DFT results

Crystal	Space group	System	Method	Remark	Result	experiment
Zn<sub>3</sub>GeO<sub>4</sub>	P1	-	SevenNet-0 (machine-learned potential)	-	volume 14.9 Å³ per atom	-
Zr<sub>6</sub>SiSb<sub>2</sub>	P-62m	-	DFT-PBEsol	without LO-TO splitting	top optical phonon 422 cm⁻¹	-
C8H8Fe2N8O4S2	P-1	at 0.5 GPa	r²SCAN+D3(BJ)	-	volume 11.6 Å³ per atom	C8H8Fe2N8O4S2 (P-1) at ambient pressure: volume = 12.20 Å³/atom (183 K, diffraction)
ordered GaSe<sub>0.5</sub>S<sub>0.5</sub>	R3m	+2% biaxial strain parallel to (0001)	DFT (LDA)	-	mean electron mass 0.12 electron masses	-
RuPt<sub>3</sub>Ni<sub>4</sub>Ge<sub>4</sub>	P3m1	-	PET-OMat-S (machine-learned potential)	doubtful: it relaxed to a cell whose proportions differ from the given one's by over 8%	volume 14.5 Å³ per atom	-
ordered Cd<sub>0.75</sub>Hg<sub>0.25</sub>Se<sub>0.5</sub>Te<sub>0.5</sub>	Amm2	-	GAM	-	onset of strong absorption (10 per μm) 1.832 eV; reflectance at 589 nm 30.38 %; refractive index at 589 nm 3.259; extinction coefficient at 589 nm 0.764; refractive index at 193 nm 1.680; extinction coefficient at 193 nm 2.135	-
C<sub>36</sub>H<sub>30</sub>Se<sub>6</sub>	P-1	-	HSE06+D3	-	calculated smallest direct gap 1.860 eV	-
chalcopyrite ZnSnAs<sub>2</sub>	-	+0.75% biaxial strain parallel to (001)	DFT-PBEsol	-	calculated band gap 0.00 eV	unstrained ZnSnAs2 (chalcopyrite, I-42d): band gap = 0.73 eV (300 K)
Cu<sub>5</sub>Zn<sub>2</sub>Ga	I4/mmm	under uniaxial strain of +1.2% in the [110] direction	DFT-PBEsol	-	volume 12.2 Å³ per atom	-
LuCr2AlO6	R3	on the lattice of ScCr2AlO6	PBEsol+DMFT	-	largest lasting moment of a d shell in the paramagnet 2.898 μB; largest instantaneous moment of a d shell 3.044 μB	-
K3Rb2AuO2Te	P-4m2	-	r²SCAN+D3(BJ)-ATM	-	energy of formation -1.21 eV per atom	-
Ni2In-type MnNiSi	-	pressurized to 1.5 GPa	PBEsol+DMFT	-	largest lasting moment of a d shell in the paramagnet 2.235 μB; largest instantaneous moment of a d shell 2.772 μB	-
NaLa<sub>2</sub>TlSe<sub>3</sub>S	C2/m	ordering with C2/m symmetry, 50% of pairs unlike	PET-MAD-S 1.6 (machine-learned potential)	-	energy of formation -1.87 eV per atom	-
ordered SnSe<sub>0.75</sub>Te<sub>0.25</sub>	-	two-dimensional crystal, biaxial in-plane strain ε = +0.75%	DFT-HSE06	-	calculated smallest direct gap 1.528 eV; hole mass (harmonic mean over directions) 0.204 m_e	-
Co3PtNi4	Cm	-	PBEsol+DMFT	-	largest lasting moment of a d shell in the paramagnet 1.175 μB; largest instantaneous moment of a d shell 1.736 μB; mass enhancement of the quasiparticles 2.528	-
Rh<sub>4</sub>AuMg<sub>3</sub>	I4<sub>1</sub>/amd	pressurized to 7.5 GPa	DFT (LDA)	-	density of states within about 0.4 eV of the Fermi level 0.823 states/eV per atom	-
CSe<sub>2</sub>	R-3c	pressurized to 1 GPa	HSE06+D3	-	calculated smallest direct gap 3.006 eV	-
Cu3MnSe2S2	Cmm2	-	DFT-HSE06	-	net moment 0.25 μB per atom	-
Pt<sub>2</sub>NiZn	I4/mmm	antiferromagnetic order between adjacent (110) planes	HISS	-	calculated band gap 0.00 eV	-
full-Heusler CrCo<sub>2</sub>Ge	-	-	DFT-PBEsol	-	energy of formation -0.14 eV per atom	-
ZnGeO<sub>3</sub>	R-3c	-	DFT-HSE06	-	density 6.542 g/cm³; mean distance to the nearest neighbour 1.906 Å; lattice constant a 5.034 Å; lattice constant c 12.91 Å; mean distance from the Ge site to its 6 nearest neighbours 1.898 Å	-
NbRuIr<sub>2</sub>	P4/mmm	-	MACE-MPA-0 (machine-learned potential)	-	shear modulus (Hill average) 183.4 GPa; Young's modulus (Hill average) 466.2 GPa; elastic constant C11 544.5 GPa; elastic constant C12 255.1 GPa; elastic constant C13 234.5 GPa; elastic constant C33 518.1 GPa	-
C<sub>2</sub>H<sub>4</sub>N<sub>2</sub>S<sub>2</sub>	P2<sub>1</sub>/c	pressurized to 1 GPa	r²SCAN+D3(BJ)	-	longest distance from N to its first shell of neighbours 1.031 Å; change in volume -6.675 %	-
spinel MgV<sub>2</sub>O<sub>4</sub>	Fd-3m	-	DFT-PBEsol	not the ground state	density 4.343 g/cm³; mean distance to the nearest neighbour 1.965 Å; lattice constant a 8.348 Å; mean distance from the V site to its 6 nearest neighbours 2.010 Å	density = 4.31 g/cm³ (magnesiocoulsonite, spinel, natural mineral), a = 8.413 Å (spinel)